Calculated properties

Compound	Space group	System	Method	Result	experiment
CuGaSi2N4	Pc	-	HSE06	computed bandgap 3.3 eV	-
intermetallic YbHfCo4	F-43m	-	r2SCAN	magnetic moment per atom 0.7 μ_B/atom	-
Ga3PTe3	Cc	temperature: 900, bands: hse06, carriers: holes, doping: 19	r2SCAN's bands fitted to HSE06's (with spin-orbit coupling)	HSE06+SOC band gap of the bands used 1.10 eV	-
Cs4Ba3Bi(CO3)4SeF3	Pm	-	rev-vdW-DF2	volume per atom 20 Å^3/atom	-
VTc4Si3	I4/mcm	(112) surface	r2SCAN	work function φ 4.4 eV	-
Ba3Sc2Si3Te12	Ia-3d	-	r2SCAN+rVV10	incompressibility 41 GPa	-
calcium titanium oxide (CaTi2O5)	Cmcm	-	HSEsol	computed bandgap 4.1 eV	-
thorium manganese cobalt phosphide (ThMn3CoP12)	R-3	-	r2SCAN	incompressibility 155 GPa	-
sphalerite (ZnS)	-	temperature: 300	Boltzmann equation in PBEsol	mean κ_L at 300 K (BTE, PBEsol) 40.98 W m-1 K-1; lattice thermal conductivity along the least conductive direction at 300 K (BTE, PBEsol) 40.98 W m-1 K-1; lattice thermal conductivity anisotropy κ_max/κ_min at 300 K (PBEsol, BTE) 1.00; average phonon linewidth-to-frequency ratio at 300 K from the Boltzmann transport equation with PBEsol 1.53 %; interband tunnelling share of κ_lat at 300 K (Boltzmann equation, PBEsol functional) 1.16 %	thermal conductivity 27 W/(m K) (300 K)
lanthanum molybdenum oxide (La2MoO6)	I-42m	-	r2SCANh	ε_s 14	-
CaLaBC2	I4mm	-	r2SCAN	D_calc 4.28 g/cc; energy relative to competing phases 49 meV/atom; cohesive energy E_c 5.82 eV atom⁻¹	-
rhodium telluride (RhTe2)	Pnnm	-	vdW-DF-cx	D_calc 8.37 g/cc; energy relative to competing phases 40 meV/atom; N(E_F) 0.76 per eV per atom	RhTe2 (pyrite, Pa-3): density 8.84 g/cm³ (polycrystal)